{"compound": "FeIn2O4", "space_group": "I41/amd", "system": "Sb substituting for Fe (Sb(Fe)), 1 of 4 replaced", "method": "PBEsol", "a [Å]": 6.412, "unit-cell edge length c [Å]": 9.059, "average nearest-neighbor distance at the 4-coordinate dopant site [Å]": 2.186, "relative change in mean atomic volume [%]": 3.809}
{"compound": "K2PdF3Cl", "space_group": "Amm2", "method": "r2SCAN", "a [Å]": 3.589, "unit-cell edge length b [Å]": 9.654, "unit-cell edge length c [Å]": 7.981}
{"compound": "Ca3Au8Si3", "space_group": "P-1", "system": "Pd substituting for Au (Pd(Au)) (site 4 of 4), 1 of 16 replaced", "method": "PBEsol", "a [Å]": 4.479, "unit-cell edge length b [Å]": 8.234, "unit-cell edge length c [Å]": 8.434, "average nearest-neighbor distance at the 11-coordinate dopant site [Å]": 2.860, "relative change in mean atomic volume [%]": -0.706}
{"compound": "KNa5As2", "space_group": "Immm", "method": "PBEsol", "a [Å]": 4.916, "unit-cell edge length b [Å]": 8.980, "unit-cell edge length c [Å]": 11.05, "crystallographic density Dx [g cm⁻³]": 2.069, "mean nearest-neighbour distance [Å]": 2.996, "mean interatomic distance between potassium and its 8 nearest neighbouring atoms [Å]": 3.694}
{"compound": "Ge3Te4", "space_group": "R-3m", "system": "Sn substituting for Ge (Sn(Ge)) (site 1 of 2), 1 of 12 replaced", "method": "r²SCAN+rVV10", "remark": "doubtful: the k-mesh, or the interpolation on it, may be too coarse", "a [Å]": 4.059, "unit-cell edge length c [Å]": 40.77, "relative change in mean atomic volume [%]": 2.612}
{"compound": "FrCuO", "space_group": "Cmcm", "method": "HSE06", "a [Å]": 6.078, "unit-cell edge length b [Å]": 10.71, "unit-cell edge length c [Å]": 5.179, "crystallographic density Dx [g cm⁻³]": 5.964, "mean nearest-neighbour distance [Å]": 2.254, "shortest interatomic distance d_min [Å]": 1.819}
{"compound": "Sc3HfC2S2", "space_group": "P3m1", "method": "r2SCAN", "a [Å]": 3.427, "unit-cell edge length c [Å]": 11.95}
{"compound": "Y2Pt2Bi", "space_group": "P4/mbm", "method": "r2SCAN", "a [Å]": 7.955, "unit-cell edge length c [Å]": 3.597}
{"compound": "Cd2SnSiP4", "space_group": "I-4", "method": "HSE06", "a [Å]": 5.809, "unit-cell edge length c [Å]": 11.05, "crystallographic density Dx [g cm⁻³]": 4.413, "mean nearest-neighbour distance [Å]": 2.370, "shortest interatomic distance d_min [Å]": 2.258}
{"compound": "BaGa2B2O7", "space_group": "Cmcm", "method": "HSE06", "a [Å]": 11.78, "unit-cell edge length b [Å]": 8.697, "unit-cell edge length c [Å]": 5.848, "expt.": "a = 11.743, b = 8.708, c = 5.804 Å (X-ray powder diffraction, on the paper's own axes)"}
{"compound": "CaMg11Pd", "space_group": "C2/m", "method": "r2SCAN", "a [Å]": 5.747, "unit-cell edge length b [Å]": 14.40, "unit-cell edge length c [Å]": 7.650, "lattice parameter β (conventional cell) [deg]": 110.8}
{"compound": "Zr4C3P", "space_group": "P63/mmc", "system": "Ti substituting for Zr (6-fold site), 1 in 24", "method": "r2SCAN", "a [Å]": 3.395, "unit-cell edge length c [Å]": 22.94, "average nearest-neighbor distance at the 6-coordinate dopant site [Å]": 2.340, "relative change in mean atomic volume [%]": -0.793}
{"compound": "Ba2Zn3In4Ga", "space_group": "C222", "system": "Ag substituting for In (Ag(In)) (site 2 of 3), 1 of 12 replaced", "method": "PBEsol", "a [Å]": 6.568, "unit-cell edge length b [Å]": 6.561, "unit-cell edge length c [Å]": 11.37, "average nearest-neighbor distance at the 4-coordinate dopant site [Å]": 2.730, "relative change in mean atomic volume [%]": -0.674}
{"compound": "HfTi2SiO8", "space_group": "Cmm2", "system": "Fe substituting for Ti (site 2 of 2), 1 in 4", "method": "r2SCAN", "a [Å]": 6.409, "unit-cell edge length b [Å]": 6.506, "unit-cell edge length c [Å]": 5.881, "average nearest-neighbor distance at the 6-coordinate dopant site [Å]": 1.932, "relative change in mean atomic volume [%]": -0.300}
{"compound": "Mg2FeRh4Ge", "space_group": "P4/mmm", "method": "r2SCAN", "a [Å]": 4.276, "unit-cell edge length c [Å]": 6.060}
{"compound": "Be3ZnSe4", "space_group": "P-43m", "system": "Ag substituting for Zn (Ag(Zn)), 1 of 8 replaced", "method": "r2SCAN", "a [Å]": 5.302, "average nearest-neighbor distance at the 4-coordinate dopant site [Å]": 2.521, "relative change in mean atomic volume [%]": 0.529}
{"compound": "ScPd7Ga2", "space_group": "I4/mmm", "system": "Li substituting for Pd (4-fold site), 7.14% Li", "method": "r2SCAN", "a [Å]": 4.041, "unit-cell edge length c [Å]": 19.71, "average nearest-neighbor distance at the 4-coordinate dopant site [Å]": 2.589, "relative change in mean atomic volume [%]": 0.254}
{"compound": "CuGaGe", "space_group": "F-43m", "method": "r2SCAN", "a [Å]": 5.799}
{"compound": "AlBN2", "space_group": "P-4m2", "method": "HSE06", "a [Å]": 2.787, "unit-cell edge length c [Å]": 8.190, "crystallographic density Dx [g cm⁻³]": 3.437, "mean nearest-neighbour distance [Å]": 1.708, "shortest interatomic distance d_min [Å]": 1.635}
{"compound": "MgCu2SiS4", "space_group": "Pmn21", "method": "r2SCAN", "a [Å]": 7.543, "unit-cell edge length b [Å]": 6.406, "unit-cell edge length c [Å]": 6.170, "expt.": "a = 7.563, b = 6.448, c = 6.179 Å (single crystal, single-crystal X-ray diffraction, on the paper's own axes)"}
{"compound": "Rh2NiGe", "space_group": "Fm-3m", "method": "r2SCAN", "a [Å]": 5.917, "crystallographic density Dx [g cm⁻³]": 10.81, "mean nearest-neighbour distance [Å]": 2.562, "shortest interatomic distance d_min [Å]": 2.562}
{"compound": "RhIn5", "space_group": "I4/mcm", "system": "Mg substituting for In (Mg(In)) (10-fold site), 1 of 20 replaced", "method": "r2SCAN", "a [Å]": 7.045, "unit-cell edge length c [Å]": 10.79, "average nearest-neighbor distance at the 2-coordinate dopant site [Å]": 2.710, "relative change in mean atomic volume [%]": -0.943}
{"compound": "URuSn", "space_group": "P31m", "method": "PBEsol", "a [Å]": 7.225, "unit-cell edge length c [Å]": 3.957}
{"compound": "Hf3Cu4Si2", "space_group": "P-62m", "method": "r2SCAN", "a [Å]": 6.261, "unit-cell edge length c [Å]": 3.962}
{"compound": "NiAs-type CoS", "method": "r2SCAN", "a [Å]": 3.299, "unit-cell edge length c [Å]": 5.231, "crystallographic density Dx [g cm⁻³]": 6.131, "mean nearest-neighbour distance [Å]": 2.310, "shortest interatomic distance d_min [Å]": 2.310, "expt.": "a = 3.374, c = 5.187 Å (NiAs type, 298 K), density = 5.95 g/cm³"}
{"compound": "Ag7In3", "space_group": "C2/m", "method": "r2SCAN", "a [Å]": 15.12, "unit-cell edge length b [Å]": 4.262, "unit-cell edge length c [Å]": 5.923, "crystallographic density Dx [g cm⁻³]": 9.784, "mean nearest-neighbour distance [Å]": 2.913, "lattice parameter β (conventional cell) [deg]": 102.1}
{"compound": "LiRaFeF6", "space_group": "P312", "method": "HSE06", "a [Å]": 5.331, "unit-cell edge length c [Å]": 5.697, "crystallographic density Dx [g cm⁻³]": 4.769, "mean nearest-neighbour distance [Å]": 2.036, "shortest interatomic distance d_min [Å]": 1.940}
{"compound": "SrMoF6", "space_group": "I4/m", "method": "PBEsol", "a [Å]": 6.140, "unit-cell edge length c [Å]": 8.699, "crystallographic density Dx [g cm⁻³]": 3.013, "mean nearest-neighbour distance [Å]": 2.006, "shortest interatomic distance d_min [Å]": 1.950}
{"compound": "In6N3PAs2", "space_group": "Cm", "method": "r2SCAN", "a [Å]": 14.42, "unit-cell edge length b [Å]": 3.875, "unit-cell edge length c [Å]": 9.343}
{"compound": "Hf3VC4", "space_group": "Pm-3m", "system": "Mn substituting for Hf, 1 in 12", "method": "r2SCAN", "a [Å]": 4.513, "average nearest-neighbor distance at the 6-coordinate dopant site [Å]": 2.196, "relative change in mean atomic volume [%]": -1.713}
{"compound": "ZrTa2AlC2", "space_group": "P63/mmc", "method": "r2SCAN", "a [Å]": 3.163, "unit-cell edge length c [Å]": 19.28}
{"compound": "Ru2PtNiAl4", "space_group": "P4/mmm", "system": "Li substituting for Ni (Li(Ni)), 1 of 4 replaced", "method": "r2SCAN", "a [Å]": 3.026, "unit-cell edge length c [Å]": 11.59, "average nearest-neighbor distance at the 14-coordinate dopant site [Å]": 2.760, "relative change in mean atomic volume [%]": 0.933}